Computed values

Calculations on ordered Hf0.5Ti0.5O2 (space group #88) with SCAN (remark: doubtful: it includes the strain energy of another functional's geometry) yield a ΔH_f of -3.63 eV atom⁻¹. In experiments on HfTiO4 (orthorhombic alpha-PbO2 type, disordered, Pbcn), the formation enthalpy is -2034 kJ/mol (powder, 298 K, oxide-melt solution calorimetry with tabulated oxide enthalpies).
Calculations on a sheet of LuTlPI (space group R3m) (2 layers) with rev-vdW-DF2 (remark: doubtful) yield an ionisation energy of 5.52 eV.
Calculations on BiCuOTe (space group #129) with PBEsol+D3 yield a computed energy gap of 0.00 eV. Measurements on it find a band gap of 0.4 eV (optical measurement).
With GGA-PBE, we obtain for a (010) film of NiSi (about 10 Å thick, with Pt for the outermost Ni) a computed energy gap of 0.00 eV.
Calculations on the (110) surface of zinc-blende CdS (space group F-43m) (10.3 Å film) with r²SCAN yield a surface energy γ of 0.47 J/m^2.
Calculations on the (010) surface of O5TaV (space group #11) (9.3 Å film) with rSCAN yield an ionisation energy of 6.71 eV.
With PBE+D3(BJ), we obtain for a 2D sheet of CuGaSTe (space group #6) (1 layer) (remark: doubtful) an E_vac − E_F of 4.81 eV.
With r²SCAN+rVV10, we obtain for the (100) surface of CaAg (space group Cmcm) (8.2 Å film) (remark: doubtful) an electronic density of states near the Fermi level (within about 0.2 eV) of 0.617 states/eV per atom.